First-principles data

When rocksalt zirconium(III) nitride is calculated with DFT-PBE, the atomic volume is 12.0 A^3/atom. When it is measured, the volume is 11.99 Å³/atom (diffraction). When In₂PSb (P4̄m2, #115) is calculated with SevenNet-0 (machine-learned potential), the GH is 12.74 GPa, the VRH Young's modulus is 34.67 GPa, the elastic stiffness constant C11 is 58.81 GPa, the elastic stiffness constant C12 is 29.51 GPa, the elastic stiffness constant C13 is 34.37 GPa and the elastic stiffness constant C33 is 58.92 GPa. We ran rev-vdW-DF2 on B2NSb (P-6m2) and found that its crystal density is 4.245 g/cm3, its mean nearest-neighbour distance is 1.941 angstrom, its a-axis length is 3.361 angstrom, its c is 6.293 angstrom and its average of the 3 shortest interatomic distances from the Sb site is 1.941 angstrom. We ran DFT-PBE on PrNi₆Sn₄Si₂ (P6/mmm, #191) and found that its atomic volume is 16.0 A^3/atom. When Y₃Fe₃Bi₄ (Fdd2, #43) is calculated with DFT-PBE, the atomic volume is 24.1 A^3/atom. We ran DFT-PBEsol on elemental sulfur (P3₂21, #154) (remark: without LO-TO splitting) and found that its top zone-centre optical mode is 473 cm-1. In the lab, S (orthorhombic (rhombic), Fddd) shows a highest zone-centre phonon of 477 cm⁻¹ (100 K, Raman-active Ag internal mode, Raman scattering). When SrInVO₄ (I4mm, #107) is calculated with DFT-r2SCAN, the crystal density is 5.726 g/cm3, the mean nearest-neighbour distance is 2.085 angstrom, the a-axis length is 3.802 angstrom, the c is 12.73 angstrom and the average of the 6 shortest interatomic distances from the V site is 1.901 angstrom. When La₂FeAlO₆ (P4/mmm, #123) is calculated with AM05, the density of states within about 0.2 eV of the Fermi energy is 0.252 states/eV per atom, the electron spin polarization in an energy window around EF is -58.72 % and the maximum spin magnetic moment on a single atom is 2.142 Bohr magnetons.